Calculated properties

According to HSE, cubic Mo3Pd (space group #223) has a calculated Eg of 0.00 eV.
At the N12-SX level, triclinic C8H6N2O2Se4 (space group #2) (+1.6% biaxial strain in the (100) plane, other dimensions held) shows a calculated Eg of 1.38 eV.
According to DSH, triclinic C30H12O4 (space group #2) (at 2 GPa) has a calculated Eg of 2.31 eV. Measurements on C30H12O4 (P-1) find an optical gap of 2.2 eV (film, UV-vis absorption onset).
According to evGW@r2SCAN, trigonal LaAuSeSO8 (space group #156) has a calculated Eg of 5.08 eV.
At the r2SCAN-L level, hexagonal Mo2Cu3Ni3 (space group #187) shows a calculated Eg of 0.00 eV.
At the r²SCAN level, tetragonal Sc4ZrN5 (space group #87) (+0.5% biaxial strain in the (100) plane) shows a calculated Eg of 0.00 eV.
At the HSE level, VSTe (space group R-3m) shows a calculated Eg of 0.00 eV.
According to r2SCAN+D3(BJ), C12H8Br2AuN4 (space group P-1) (at 2.5 GPa) has a calculated Eg of 0.00 eV.
According to PBEsol+DMFT, orthorhombic Mn3Sb (space group #63) has a calculated Eg of 0.00 eV.
At the HSE level, trigonal ordered Mg0.25Cd0.25Hg0.5Te (space group #156) shows a calculated Eg of 0.60 eV.
According to HISS, triclinic C18H12N6NiS4 (space group #2) (at 3 GPa) has a calculated Eg of 2.24 eV.
At the vdW-DF3-opt1 level, trigonal Ta2Sn3S10 (space group #164) (on the lattice of Ta2Sn3Se10) shows a calculated Eg of 0.00 eV.
According to WC, orthorhombic KCNTe (space group #57) has a calculated Eg of 2.60 eV.
According to DD-r2SCANH, triclinic C10H5ClO3 (space group #2) (at 4 GPa) has a calculated Eg of 4.86 eV.
At the HSE level, La4BiS7 (space group P-4m2) (at 4 GPa) shows a calculated Eg of 0.00 eV.
According to PBEsol+D3(BJ), triclinic CuAgAl2S2Te2 (space group #1) (P1 order with 67% unlike pairs) has a calculated Eg of 1.20 eV.
At the r2SCAN0 level, delafossite LaCuO2 (space group R-3m) (-3% biaxial strain in the (11-20) plane) shows a calculated Eg of 4.55 eV.
According to DD-r2SCANH, ZnV2O6 (space group C2) (-3% uniaxial strain along [100]) has a calculated Eg of 4.49 eV. In experiments on ZnV2O6 (C2), the optical gap is 2.09 eV (from a Tauc plot for an indirect gap, at an unstated temperature, by diffuse reflectance, on a powder).
According to PBEsol+D3(BJ), triclinic C18H12N4 (space group #2) (at 2 GPa) has a calculated Eg of 1.39 eV.
According to vdW-DF, V2Zr2Se7Te (space group Pm) (on the lattice of Hf2Zr2Se7Te) has a calculated Eg of 0.00 eV.
At the HSE level, triclinic ordered Al0.75Ga0.25PS3Se (space group #1) (-0.5% biaxial strain in the (001) plane) shows a calculated Eg of 3.09 eV.
At the optB88-vdW level, rhombohedral TiPt2S6 (space group #148) (at 1.5 GPa) shows a calculated Eg of 0.75 eV.
At the DFT-LDA level, tetragonal IrAl8 (space group #139) (at 20 GPa) shows a calculated Eg of 0.00 eV.
At the WC level, trigonal Fe2Pt7 (space group #162) (+0.5% uniaxial strain along [0001]) shows a calculated Eg of 0.00 eV.